According to revPBE+D3, ZB InP has a ΔE_f of -0.15 eV per atom. Experiment gives it a formation enthalpy of -75 kJ/mol (298 K, thermochemical tables).
According to B3LYP, NaCl-type PrAs has a unit-cell parameter a of 6.165 Å. Experimentally, it has a = 6.01 Å (NaCl type, 298 K).
At the GGA-PBEsol level, orthorhombic PdS₂ shows a cell volume per atom of 18.9 Å³ per atom. Measurements on PdS2 (Pbca) find a volume of 18.99 Å³/atom (diffraction).
According to r²SCAN, BiCdO2Cl [P21/m] has a unit-cell parameter a of 6.119 Å, a cell parameter along the b axis of 4.158 Å, a c of 7.608 Å and a lattice angle β of 100.80 degrees. As measured, it has a = 7.588, b = 4.14, c = 6.059 Å (293 K, powder X-ray diffraction, on the paper's own axes).